[PBE] rhombohedral NiFe (space group R-3m, #166), under uniaxial strain of -1% in the [0001] direction: electronic density of states near the Fermi level (within about 0.2 eV) = 0.844 states/eV per atom, average Fermi velocity = 3.700 10⁵ m/s, spin polarization ratio near the Fermi energy = -60.04 %, highest spin moment of any atom = 2.558 Bohr magnetons; vs measured: unstrained Fe0.5Ni0.5 (alloy, Fm-3m): ordered moment = 2.54 μB (single crystal, for Fe, 300 K, disordered, neutron scattering)
[PET-OMat-S (machine-learned potential)] orthorhombic CuHfTiBi3 (space group Pmm2, #25): minimum optical phonon frequency ω_min at the Γ point (imaginary modes negative) = 48.97 cm-1
[PBEsol] tetragonal PbCaZr2O6 (space group I-42m, #121): directionally averaged hole effective mass (harmonic mean) = 1.227 m_0
[PET-OMat-S (machine-learned potential)] orthorhombic Ta7TiC8 (space group Pmmm, #47), biaxial ε∥ = +0.8%, (001) plane: E_strained − E_unstrained = 2.577 meV/atom, average in-plane stress (σxx + σyy)/2 (tensile > 0) = 4.590 GPa
[PBE+D3(BJ)] monoclinic ZrPtS4 (space group C2/m, #12) (remark: without LO-TO splitting): top zone-centre optical mode = 343 cm-1
[LDA] hexagonal NbAg (space group P63/mmc, #194): electronic density of states near the Fermi level (within about 0.2 eV) = 1.125 states/eV per atom, average Fermi velocity = 2.429 10⁵ m/s
[PBE+D3] zinc-blende cadmium sulfide, [001], [110] shear strain component = +3%: calculated VBM–CBM gap = 1.20 eV; vs measured: unstrained CdS (sphalerite, F-43m): band gap = 2.42 eV (298 K)
[r²SCAN] Ga3AsSb2 (space group P3m1), +3% biaxial strain in the (0001) plane: a-axis lattice constant = 4.361 Å, cell parameter along the c axis = 10.23 Å, mass per unit volume = 5.198 g/cm^3, mean NN distance = 2.584 Å, shortest As nearest-neighbour distance = 2.462 Å, longest As–neighbour distance in the first coordination sphere = 2.615 Å
[PBEsol] orthorhombic potassium chromate (K2CrO4) (space group Cmcm, #63) (remark: doubtful): me* = 5.32 m_0
[RPBE] hexagonal TiMoN2 (space group P-6m2, #187): E_f = -0.73 eV atom⁻¹
[LDA] Fe3Co4 (space group R-3m), +1.6% uniaxial strain along [11-20]: electronic density of states near the Fermi level (within about 0.2 eV) = 1.599 states/eV per atom, E_strained − E_unstrained = 3.987 meV/atom, σ_uniaxial (tensile > 0) = 8.111 GPa
[PBE] hexagonal NaMgP (space group P63mc, #186): calculated Eg (direct) = 0.965 eV
[LDA] monoclinic CoNi2Cu (space group C2/m, #12), biaxial ε∥ = -1%, (001) plane: net spin moment = 0.67 μB per atom
[GFN1-xTB (tight binding)] tetragonal Pb6SnSe7 (space group I4/mmm, #139), under uniaxial strain of -1% in the [001] direction: E_strained − E_unstrained = 2.327 meV/atom, σ_uniaxial (tensile > 0) = -2.993 GPa
[PBEsol] monoclinic Zn5S4Se (space group Cm, #8): me* = 0.15 m_0
[PBEsol] hexagonal InAlO3 (space group P63/mmc, #194): me* = 0.27 m_0
[PBEsol] trigonal HfTi2O6 (space group P-3m1, #164): calculated Eg (direct) = 1.708 eV
[vdW-DF-cx] tetragonal silver tetrafluoroaurate (AgAuF4) (space group I4/mcm, #140), biaxial ε∥ = -1%, (001) plane: mean atomic volume = 14.6 Å^3/atom; vs measured: unstrained AgAuF4 (I4/mcm): volume = 15.12 Å³/atom (diffraction)
[HSE06@PBE] orthorhombic lead zirconate (PbZrO3) (space group Pnma, #62): calculated VBM–CBM gap = 3.80 eV
[SevenNet-0 (machine-learned potential)] trigonal MgCdZnO3 (space group P3m1, #156): Hill-averaged shear modulus GH = 51.75 GPa, Hill Young's modulus EH = 139.9 GPa, elastic stiffness constant C11 = 237.6 GPa, elastic stiffness constant C12 = 126.9 GPa, elastic stiffness constant C13 = 107.7 GPa, elastic stiffness constant C33 = 259.2 GPa
[PBE+D3(BJ)] hexagonal WSSe (space group P-6m2, #187), biaxial ε∥ = +2%, (0001) plane: a-axis lattice constant = 3.277 Å, cell parameter along the c axis = 12.37 Å, mass per unit volume = 8.516 g/cm^3, mean NN distance = 2.484 Å, shortest Se nearest-neighbour distance = 2.533 Å, longest Se–neighbour distance in the first coordination sphere = 2.533 Å
[CHGNet 0.3.0 (machine-learned potential)] rock-salt HfN (space group Fm-3m), at 10 GPa: mean atomic volume = 11.2 Å^3/atom; vs measured: HfN (Fm-3m) at ambient pressure: volume = 11.53 Å³/atom (diffraction)
[WC] tetragonal Fe5Co4Pt (space group P4/mmm, #123): net spin moment = 2.12 μB per atom
[vdW-DF-cx] orthorhombic NiCuZn2 (space group Pmmm, #47), ε_biax = +2.4% in the (010) plane, all other strains zero (remark: without LO-TO splitting): top zone-centre optical mode = 250 cm-1